Calculated properties

crystal	symmetry	method	result	measured
brucite (MgO2H2)	-	r²SCAN+D3	highest Γ-point phonon frequency including LO-TO splitting 3860 cm⁻¹	-
defect stannite In2HgTe4	-	optB88-vdW	lattice constant a 6.283 Å; lattice parameter c 12.778 Å	a = 6.186, c = 12.37 Å (defect stannite)
NaClO3	P213	PBE0	elastic modulus C33 47.6 GPa; elastic modulus C44 12.3 GPa; elastic modulus C66 12.3 GPa	C44 13.2 GPa (77 K, ultrasonic pulse superposition)
rock salt ZrN	Fm-3m	vdW-DF-cx	bulk elastic modulus 267 GPa	bulk modulus 248 GPa